MnCu2GeS4 [I-42m, tetragonal] by DFT-PBEsol → mean density of states in a window of roughly ±0.2 eV centred on EF 0.119 states/eV per atom, DOS spin polarization near EF 14.21 %, maximum site-projected spin moment 3.948 Bohr magnetons [experiment: MnCu2GeS4 (Pmn21): ordered moment 4.3 μB (for Mn, neutron diffraction)]
ZnPb5Se6 [C2/m, monoclinic], under uniaxial strain of +3% in the [001] direction by DFT-HSE06 → computed lowest direct bandgap 1.181 eV
W2RuAg [P4/mmm] by DFT (LDA) → V/N 15 Å3/atom
RhZr8 [I4/mmm, tetragonal] by BEEF-vdW (remark: doubtful) → mean density of states in a window of roughly ±0.2 eV centred on EF 1.473 states/eV per atom
A15 RhCr3 by optB88-vdW → mean density of states in a window of roughly ±0.2 eV centred on EF 1.671 states/eV per atom
HgMg5SSe5 [R3, rhombohedral] by B3LYP → computed bandgap 3.2 eV
C20H10N4O2 [P-1, triclinic], at p = 3 GPa by rVV10 → V/N 9 Å3/atom [experiment: C20H10N4O2 (P-1) at ambient pressure: volume 10.30 Å³/atom (296 K, diffraction)]
HNiTe2 [Pmn21, orthorhombic] by r2SCAN+rVV10 → reflectance (589 nm) 47.28 %, RI at 589 nm 2.416, RI at 193 nm 1.872, extinction coefficient k at 193 nm 1.511
VSnO2 [R-3m] by DFT-PBEsol → mean density of states in a window of roughly ±0.2 eV centred on EF 0.985 states/eV per atom, Fermi-surface average of vF 2.016 10⁵ m/s, DOS spin polarization near EF 89.34 %, maximum site-projected spin moment 1.708 Bohr magnetons
PdMoTiHf [P4mm, tetragonal], +1.2% (001) biaxial strain by SCAN → mean density of states in a window of roughly ±0.2 eV centred on EF 0.652 states/eV per atom, Fermi-surface average of vF 3.866 10⁵ m/s, strain energy per atom 4.300 meV/atom, mean in-plane stress (negative in compression) 3.588 GPa
RhNiSi3Ge [P21/m] by DFT (LDA) (remark: doubtful: it includes the strain energy of another functional's geometry) → E − E(Pm ordering) -1.894 meV/atom
Zn4CdSe3Te2 [Cm, monoclinic], -0.8% (001) biaxial strain by DFT-PBEsol (remark: doubtful) → hole effective mass mh* harmonically averaged over directions 0.460 m_0